DFT results

CuZnSn₂O₆ (R3); MACE-MPA-0 (machine-learned potential); volume 11.8 Å³/atom
MnCoAl₂ (P4/mmm), under biaxial strain of +2.4% in the (110) plane; GGA-PBEsol; calculated band gap 0.00 eV
TiSn₂S₆ (P3̄m1); PBE+D3(BJ); lattice constant a 3.578 Å; lattice constant c 17.17 Å; density 4.167 g/cm³; mean distance to the nearest neighbour 2.526 Å; shortest distance from Sn to its first shell of neighbours 2.558 Å; longest distance from Sn to its first shell of neighbours 2.558 Å
rutile vanadium dioxide; MACE-MPA-0 (machine-learned potential) (remark: doubtful: it relaxed to a cell whose proportions differ from the given one's by over 8%); bulk modulus 210 GPa; vs observed: VO2 (monoclinic M1, P21/c): bulk modulus 194 GPa (single crystal, 300 K, single-crystal XRD equation of state)
La₂AsF₂Cl (P4mm); GGA-PBE (remark: without LO-TO splitting); top optical phonon 286 cm-1
Pd2Si (Fm-3m); GGA-PBEsol; density of states within about 0.2 eV of the Fermi level 0.604 states/eV per atom; mean Fermi velocity 5.530 10⁵ m/s
A-type scandium oxide; GGA-PBEsol; volume 10.9 Å³/atom; vs observed: Sc2O3 (Ia-3): volume 11.96 Å³/atom (diffraction)
Fe₃Ni₂ (C2/m); SevenNet-0 (machine-learned potential); lowest optical phonon at the zone centre (negative if imaginary) 83.06 cm⁻¹
PZT 50/50 (Pmm2), under biaxial strain of +1.5% in the (001) plane; DFT-LDA (remark: doubtful: the cells may differ in a second way, such as a distortion that only some of them made, so their differences needn't come from the stated change); mean electron mass 0.32 m_e
AuCuSn2 (P3m1), -2.4% biaxial strain in the (0001) plane; optB88-vdW (remark: doubtful); energy relative to the unstrained cell 10.98 meV/atom
Ba₃CaP₂O (P4/mmm); PET-OMat-S (machine-learned potential); elastic constant C11 43.67 GPa; elastic constant C12 15.78 GPa; elastic constant C13 19.15 GPa; elastic constant C33 104.7 GPa; elastic constant C44 -18.42 GPa
tetragonal rutile tin dioxide; GGA-PBEsol (remark: doubtful); mean electronic relative permittivity 4.635; long-wavelength refractive index (mean over directions) 2.153; vs observed: electronic permittivity 3.92 (rutile, low temperature), refractive index 1.997 (at 589 nm)
LaNdFeO₄ (I4mm); GGA-PBEsol; density 7.087 g/cm³; mean distance to the nearest neighbour 2.151 Å; lattice constant a 3.892 Å; lattice constant c 12.47 Å; mean distance from the Fe site to its 4 nearest neighbours 1.946 Å
CoAuInBi (Pmn21); r²SCAN; density of states within about 0.2 eV of the Fermi level 0.551 states/eV per atom
BiIn₃Se₂Te₄, free-standing 2D crystal; DFT-LDA (remark: doubtful); ionization energy 5.65 eV
MoW₃Si₈ (C2/m); MACE-MPA-0 (machine-learned potential) (remark: without LO-TO splitting); top optical phonon 402 cm-1